DFT results

We ran HSE06 on TbMgB5O10 (space group P21/c) (remark: 4f levels left out) and found that its calculated least direct gap is 8.09 eV.
When (NO)(PF6) (space group P-1, #2) is calculated with HSE06, the calculated least direct gap is 4.86 eV.
When MgAs4 (space group P41212, #92) is calculated with HSEsol, the calculated least direct gap is 1.44 eV, the density is 4.73 g/cm³ and the energy above competing phases is -49 meV/atom. In the lab, MgAs4 (P41212) shows a density of 4.62 g/cm³.
When Ba3CeRuO6 (space group R-3c, #167) is calculated with HSE06, the calculated least direct gap is 1.83 eV.
When YCoWO6 (space group Pna21, #33) is calculated with HSE06, the calculated least direct gap is 3.19 eV and the calculated band gap with spin-orbit coupling is 3.14 eV.
We ran HSE06 on Bi3SbO7 (space group P-1, #2) and found that its calculated least direct gap is 3.61 eV. Measurements on it find a band gap of 2.71 eV (powder, UV-vis diffuse reflectance).
When Sc4Rh3Sb3 (space group I-43d, #220) is calculated with r2SCAN, the calculated least direct gap is 0.14 eV.
We ran HSE06 on VTeCl3OF4 (space group Cm, #8) and found that its calculated least direct gap is 4.03 eV and its calculated band gap with spin-orbit coupling is 4.02 eV.
We ran r2SCAN+U on LiMoO2 (space group R-3m, #166) and found that its calculated least direct gap is 3.56 eV.
When CaGeTe2 (space group R-3m, #166) is calculated with HSE06, the calculated least direct gap is 2.08 eV and the calculated band gap with spin-orbit coupling is 1.86 eV.
We ran r2SCAN on YTa2O5N (space group P21, #4) and found that its calculated least direct gap is 3.01 eV.
When MgGaSiAs3 (space group C2221) is calculated with HSE06, the calculated least direct gap is 1.71 eV.